Simulation summary

Calculations on the indium phosphide InP (-2% equibiaxial strain in (001)) with SCAN yield an average electron effective mass of 0.06 mₑ. In the lab, unstrained InP (F-43m) shows an electron mass of 0.08 m_e (300 K).

With rev-vdW-DF2, we obtain for NbSnS2Se2 (P3m1, no. 156) (+0.8% equibiaxial strain in (0001)) an electronic density of states near the Fermi level (within about 0.2 eV) of 0.436 states/eV per atom, a strain energy of 1.319 meV/atom and a mean in-plane stress σ∥ (positive = tensile) of 1.176 GPa.

Calculations on Nb2CN (Pmm2, no. 25) (-2% equibiaxial strain in (100)) with SevenNet-l3i5 (machine-learned potential) (remark: without LO-TO splitting) yield a maximum zone-center phonon frequency (no LO-TO splitting) of 607 cm⁻¹.

With DFT (PBE), we obtain for the Fe-Ni compound FeNi (R-3m, no. 166) (keeping the FePd lattice) a theoretical energy gap of 0.00 eV.

Calculations on Ge3Si3Sb8 (Pm, no. 6) with DFT (PBEsol) yield an average distance from the Sb site to its 3 nearest neighbors of 2.679 Å.

With r2SCAN+rVV10, we obtain for the tin rhenium sulfide SnReS4 (P2/m, no. 10) an electronic density of states near the Fermi level (within about 0.2 eV) of 0.623 states/eV per atom.

Calculations on C11b Cr2Al (I4/mmm) with rVV10 yield an electronic density of states near the Fermi level (within about 0.2 eV) of 0.852 states/eV per atom and an average Fermi velocity of 2.760 10⁵ m/s.

With PET-MAD-S 1.6 (machine-learned potential), we obtain for InGa3As2Sb2 (P3m1) (+2.4% biaxial strain in the (0001) plane) a lowest optical-branch frequency at the BZ center (negative for an imaginary mode) of 35.01 cm⁻¹.

Calculations on a two-dimensional crystal of molybdenum chloride MoCl3 (isotropic in-plane strain of +2.4%) with DFT (PBEsol) yield an electron affinity χ of 4.86 eV.

Calculations on the zirconium titanium oxide ZrTiO4 (Cmmm, no. 65) (+2.25% uniaxial deformation along [010]) with DFT (PBEsol) yield a mh* (harmonic average over directions) of 2.240 mₑ, a strain energy of 6.742 meV/atom and a longitudinal stress in uniaxial tension (+) or compression (−) of 8.532 GPa.

With PBE+D3(BJ), we obtain for rhombohedral Sb (input structure in space group R-3m) an elastic constant C44 of 45.26 GPa, a νH of 0.225, a speed of sound (longitudinal, polycrystalline) of 3.540 km s⁻¹, a transverse acoustic velocity vT in polycrystalline form of 2.109 km s⁻¹ and an elastic-constant Debye temperature TD of 224.2 K. Measurements on it find a C44 of 39.3 GPa (single crystal, 295 K), a Poisson's ratio of 0.251, a longitudinal speed of sound of 3140 m/s (rhombohedral, 293 K), a transverse speed of sound of 1800 m/s, or 1.8 km/s (α-As type) and a Debye temperature of 200 K (rhombohedral, 298 K, calorimetric).

Calculations on the titanium niobium aluminum carbide Ti3Nb3Al2C4 (P-3m1, no. 164) (+1.5% equibiaxial strain in (10-10)) with SevenNet-l3i5 (machine-learned potential) yield an atomic volume of 13.5 Å³ per atom.

With PBE+D3(BJ), we obtain for Sn2S2SeTe (P3m1, no. 156) a ρ of 5.688 g/cm3, a mean nearest-neighbour distance of 2.750 Å, a lattice parameter along the a axis of 3.777 Å, a c lattice constant of 12.01 Å and an average distance from the Sn site to its 6 nearest neighbors of 2.868 Å.

With B3LYP, we obtain for the lead hafnium titanium selenide Pb2HfTiSe6 (Pmm2, no. 25) a theoretical energy gap of 1.51 eV.

Calculations on the tin lead oxide SnPbO2 (P4/nmm, no. 129) with LAK yield an average electron effective mass of 0.32 mₑ.

Calculations on SnGePb6 (P-42m, no. 111) with DFT (r2SCAN) yield a lattice parameter along the a axis of 6.726 Å, a c lattice constant of 6.815 Å, a ρ of 7.726 g/cm3, a mean nearest-neighbour distance of 2.862 Å, a minimum distance from Pb to its nearest neighbors of 2.797 Å and a distance from Pb to its farthest first-shell neighbor of 2.988 Å.

Calculations on the cadmium zinc selenide CdZnSe2 (R3m, no. 160) (+2% equibiaxial strain in (0001)) with RPBE yield a theoretical energy gap of 0.67 eV. As measured, unstrained CdZnSe2 (alloy, F-43m) has a band gap of 2.1 eV (experimental value quoted from Adachi's 2009 compilation).

With PBE+D3(BJ), we obtain for CaTe3 (P4/mmm) an average Fermi velocity of 15.46 10⁵ m/s.

With DFT (r2SCAN), we obtain for the calcium titanium tin oxide Ca2TiSnO6 (P4/mmm, no. 123) a heat of formation of -2.88 eV/atom.

With SevenNet-0 (machine-learned potential), we obtain for GeO (Cmce) (remark: doubtful: it includes the strain energy of another functional's geometry) a heat of formation of -1.09 eV/atom. In the lab, GeO (phase not stated) shows a formation enthalpy of -261.9 kJ/mol (298.15 K, brown form).

Calculations on the scandium indium nitride ScInN2 (C2/m, no. 12) (+1.5% equibiaxial strain in (001)) with DFT (r2SCAN) yield an atomic volume of 12.3 Å³ per atom.

Calculations on the indium gallium selenide In3GaSe4 (P3m1, no. 156) (-0.5% uniaxial deformation along [0001]) with PET-OMAD-S+D3(BJ) (machine-learned potential) (remark: without LO-TO splitting) yield a maximum zone-center phonon frequency (no LO-TO splitting) of 261 cm⁻¹.

Calculations on Co (Fm-3m) with DFT (PBEsol) yield an elastic-constant Debye temperature TD of 546.4 K. In the lab, it shows a Debye temperature of 410 K (cubic).

With PBE+U, we obtain for the barium strontium chromium oxide Ba3SrCr4O12 (Pmmm, no. 47) a heat of formation of -2.53 eV/atom.